corundum-type indium oxide (R-3c, rhombohedral), (0001) facet, 7.4 Å film
functional: PBE+D3(BJ)
remark: doubtful: it includes the strain energy of another functional's geometry
surface energy σ: 1.28 J/m^2

GaSSeTl (P3m1, trigonal)
functional: SevenNet-0+D3(BJ) (machine-learned potential)
atomic volume: 25.3 Å^3/atom

ordered W0.25Mo0.75N (P-6m2, hexagonal), neutral molybdenum on the tungsten site (MoW), 32-atom cell, from the pure elements
functional: RPBE
remark: doubtful: it includes the strain energy of another functional's geometry
formation energy E_f: -0.30 eV

C4MoSi3 (P3m1, trigonal), (11-20) facet, 6.2 Å film
functional: DFT-r2SCAN
theoretical minimum direct band gap: 0.372 eV

CuGaSTe (R3m, rhombohedral), (11-20) facet, 6.0 Å film
functional: DFT-HSE06
theoretical bandgap energy: 1.09 eV

ordered AlP0.6As0.4 (R3m, rhombohedral), (11-20) facet, 4.0 Å film
functional: DFT-PBE
electron affinity χ: 3.72 eV

LiGaS2 (lithium thiogallate) (I-42d, tetragonal)
functional: DFT-PBEsol
a: 5.591 Å
crystal density: 2.909 g/cm³
avg. distance from Li to its 4 NNs: 2.420 Å
experiment: LiGaS2 (Pna21): density 2.94 g/cm³ (calculated X-ray density)

GeN2OSi (P21, monoclinic), gallium at the silicon position (GaSi), 1 in 6
functional: DFT (LDA)
total magnetic moment per cell: 0.997 μB
maximum local spin moment: 0.217 μB

W2S3Se (Pmn21), sheet, 3 layers
functional: DFT-HSE06
remark: doubtful
electron affinity χ: 4.53 eV

Hf2O16Si4SnZr (P-4m2, tetragonal)
functional: SevenNet-0 (machine-learned potential)
G_Hill: 93.15 GPa
E_Hill: 242.7 GPa
highest zone-center phonon frequency of the computed cell: 1015 cm^-1
mixing enthalpy with respect to I-4m2 HfSnSi2O8 and I-4m2 HfZrSi2O8: -0.574 meV per atom

SnGeSi2O8 (Immm), neutral O vacancy (next to 2 Si), 36-atom cell, from the pure elements
functional: DFT-r2SCAN
formation energy E_f: 4.27 eV

CaCl2 (calcium chloride) (Fm-3m, cubic), (111) facet, 7.6 Å film
functional: DFT-PBE
surface energy σ: 0.15 J/m^2

α-germanium telluride, (11-20) facet, 12.7 Å film
functional: DFT-PBE
ionization potential (IP): 4.77 eV

ordered GaTe0.5S0.5 (R3m, rhombohedral), two-dimensional crystal, 1 layer
functional: r2SCAN+D3(BJ)
effective mass of electrons: 0.21 m_0

AlGaInO6Sc (R3, rhombohedral)
functional: SevenNet-l3i5 (machine-learned potential)
G_Hill: 82.18 GPa
E_Hill: 214.6 GPa
elastic constant C11: 322.2 GPa
elastic constant C12: 152.2 GPa
elastic constant C13: 113.7 GPa
elastic constant C33: 266.5 GPa

GdNaO2 (I41/amd, tetragonal), (001) facet, 5.3 Å film
functional: DFT-PBE
mean nearest-neighbor separation: 2.281 Å
film thickness measured between the outermost atomic centers: 3.039 Å
min. internuclear distance: 2.207 Å

zinc-blende magnesium telluride
functional: DFT-PBE
a: 6.507 Å
crystal density: 3.662 g/cm³
mean nearest-neighbor separation: 2.818 Å
avg. distance from Te to its 4 NNs: 2.818 Å
experiment: a = 6.42 Å (zincblende); MgTe (wurtzite, P63mc): density 3.85 g/cm³

ordered PtS0.5Se0.75Te0.75 (P3m1, trigonal), phosphorus at the tellurium position (PTe) (site 2 of 3), 1 in 9
functional: PBE+D3(BJ)
near-Fermi-level density of states (DOS, window half-width ≈ 0.4 eV): 0.298 states/eV per atom

MnAl12 (Im-3), (001) surface, 11.1 Å film
functional: DFT-r2SCAN
near-Fermi-level density of states (DOS, window half-width ≈ 0.2 eV): 0.359 states/eV per atom

indium antimonide-I, (110) facet, 13.9 Å film
functional: DFT-PBE
electron affinity χ: 3.96 eV
experiment: electron affinity 4.59 eV (single crystal, (110) face, photoelectric threshold minus gap)

IrNiSi2 (Pmc21, orthorhombic), (010) facet, 6.0 Å film
functional: DFT-PBE
workfunction: 4.79 eV

HfSeTe (Cm, monoclinic), two-dimensional crystal, 2 layers
functional: PBE+D3(BJ)
cleavage energy Ecl: 0.46 J/m^2

Ti2TaAl3 (Pmmm)
functional: DFT-PBEsol
atomic volume: 15.9 Å^3/atom

Nb, (111) film, about 8 Å thick, with Ta for the outermost Nb
functional: DFT-PBEsol
near-Fermi-level density of states (DOS, window half-width ≈ 0.2 eV): 1.247 states/eV per atom

ZrSn2GeSi2N8 (Pm)
functional: DFT-PBE
atomic volume: 14.1 Å^3/atom

As2Ga3Sb (P3m1, trigonal), (11-20) facet, 4.1 Å film
functional: SevenNet-0 (machine-learned potential)
surface energy σ: 0.35 J/m^2

WMo2Si6 (C222), (001) surface, 13.2 Å film
functional: DFT-r2SCAN
surface energy σ: 2.06 J/m^2

InNi2Sn (Fm-3m, cubic)
functional: DFT-PBE
near-Fermi-level density of states (DOS, window half-width ≈ 0.2 eV): 0.339 states/eV per atom
Fermi-surface average of vF: 7.766 10⁵ m/s

ordered Cd0.25Hg0.5Zn0.25S (Cm, monoclinic), (010) facet, 6.2 Å film
functional: DFT-PBE
mean nearest-neighbor separation: 2.421 Å
film thickness measured between the outermost atomic centers: 4.560 Å
min. internuclear distance: 2.283 Å

RuAl (R-3m), neutral Al vacancy, under -1.5% of biaxial strain in the (111) plane, 32-atom cell, Ru-rich
functional: DFT-PBE
remark: doubtful: it includes the strain energy of another functional's geometry
formation energy E_f: 2.65 eV

Hg6SeTe5 (Cm, monoclinic), (010) facet, 20.5 Å film
functional: DFT (LDA)
remark: doubtful: it includes the strain energy of another functional's geometry
surface energy σ: 0.27 J/m^2

Mo (Im-3m), (110) surface, 6.7 Å film
functional: DFT-PBEsol
workfunction: 4.79 eV
experiment: work function 4.95 eV ((110) face)